Calculated properties

tetragonal Ba4 Bi2 S1 (space group I4/mmm, no. 139), P = 3 GPa | DFT-LDA | theoretical minimum direct band gap: 0.401 eV
orthorhombic Al1 In4 P3 Sb2 (space group Imm2, no. 44), P = 2 GPa | HSE06 hybrid DFT | cell volume per atom: 27 Å^3/atom
fcc Ar (space group Fm-3m) | HSE06+D3 | bulk modulus K: 2 GPa [observed: bulk modulus 2.7 GPa (fcc, low temperature)]
orthorhombic Te3 W1 (space group Cmcm, no. 63), +3.6% shear deformation between [001] and [100] | r2SCAN meta-GGA | mean density of states in a window of roughly ±0.2 eV centred on EF: 0.367 states/eV per atom
rhombohedral Te3 W4 (space group R-3m, no. 166) | SCAN+rVV10 | mean density of states in a window of roughly ±0.4 eV centred on EF: 0.707 states/eV per atom
rhombohedral Se1 Te2 Ti3 (space group R32, no. 155) | PET-OMat-S (machine-learned potential) | formation enthalpy: -0.8 eV/atom
monoclinic Fe2 La4 Os1 Rh1 Si8 (space group Cm, no. 8), under biaxial strain of +0.5% in the (001) plane | r2SCAN meta-GGA | a-axis length: 8.507 angstrom | lattice constant b: 8.227 angstrom | c-axis length: 8.816 angstrom | crystal density: 6.573 g/cc | average nearest-neighbor distance: 2.560 angstrom | minimum first-shell distance around Rh: 2.332 angstrom
trigonal Al2 Cr1 Nb3 Si2 (space group P3m1, no. 156) | PET-OMat-S (machine-learned potential) | cell volume per atom: 17 Å^3/atom
orthorhombic B2 Ga2 Ru3 (space group Cmmm, no. 65) | HSE06 hybrid DFT | theoretical E_gap: 0.0 eV
hexagonal Lu1 Te2 Tl1 (space group P6_3/mmc, no. 194) | HSE06 hybrid DFT | theoretical E_gap: 0.9 eV
hexagonal Nb1 Te2 (space group P6_3/mmc, no. 194), under biaxial strain of +1% in the (0001) plane | r2SCAN meta-GGA | mean density of states in a window of roughly ±0.4 eV centred on EF: 0.645 states/eV per atom
Sc4ZrN5 (space group I4/m), -1% biaxial strain in the (100) plane | r2SCAN meta-GGA | c-axis length: 4.465 angstrom | crystal density: 5.005 g/cc | average nearest-neighbor distance: 2.228 angstrom | minimum first-shell distance around N: 2.225 angstrom | maximum first-shell bond length around nitrogen: 2.275 angstrom | lattice strain perpendicular to the (100) planes: 0.497 %
orthorhombic Al1 As2 In3 P2 (space group Cmm2, no. 35) | GW (G0W0 from HSE06) | theoretical E_gap: 1.6 eV
triclinic Bi1 Cu2 Ni6 Sb1 Sn4 (space group P1, no. 1) | r2SCAN meta-GGA | cell volume per atom: 17 Å^3/atom
Cu3Se2 (space group R32) | r2SCAN meta-GGA | cell volume per atom: 17 Å^3/atom [observed: Cu3Se2 (P-421m): volume 17.54 Å³/atom (diffraction)]
trigonal Br1 Cl1 H2 O2 Pb1 Sr1 (space group P3m1, no. 156), ε_[11-20] = +1.6%, uniaxial | DFT-LDA | reciprocal of the direction-averaged inverse hole effective mass: 1.786 m_0 | energy relative to the unstrained structure: 0.615 meV atom⁻¹ | σ (uniaxial, tension positive): 0.674 GPa